Crystal	Space group	Case	Theory	Calculated band gap [eV]	experimental value
ordered In0.6Al0.4P0.8Sb0.2	R3m	-	DFT-HSE06	1.1	-
ZnTa2O6	C2/m	-	DFT-HSE06	5.6	ZnTa2O6 (Pbcn): band gap 4.36 eV
ordered PbZnS1.5Te0.5	R3m	on the lattice of Cd2Zn2S3Te	SCAN0	1.5	-
AgHg2TlSe2S2	Cm	-	optB88-vdW	0.0	-
PdTeSe	P2_1/m	-	SCAN	0.0	-
Li2AgIn	F-43m	-	HISS	0.0	-
MgLaPdSi2	F222	-	HISS	0.0	-
Ba2AgAs	R3m	on the lattice of Ba2AgP	AK13	1.6	-
BiSCl	P3m1	-	SOGGA	1.6	BiSCl (Pnma): band gap 1.9 eV (powder)
ordered AlP0.5Sb0.5	R3m	-1.5% biaxial strain in the (10-10) plane	DFT-HSE06	1.0	-
Sr4Ta2O9	P63/m	on the lattice of Ca4Ta2O9	DFT-HSE06	6.2	unstrained Sr4Ta2O9 (cubic): band gap 4.81 eV (powder)
ordered Sn0.5Si0.5O2	Cmmm	-	DD-RSH-CAM	5.6	-
Mo2WB6	R-3m	-	HISS	0.0	-
Zr2ZnIn	Pmmm	-	GAM	0.0	-
Y2NiAg	Amm2	+6.75% shear strain between [001] and [100]	DFT-r2SCAN	0.0	-
Fr5CuO2Te	P4/mmm	-3% biaxial strain in the (110) plane	DFT-PBEsol	0.3	-